PrPdSb2 (P4/nmm): calculated and measured properties

Volume: expt.: 24.59 Å³/atom (diffraction) | calculated: r2SCAN+rVV10 24.9 Å³/atom; DFT (r2SCAN) 25.33 Å³/atom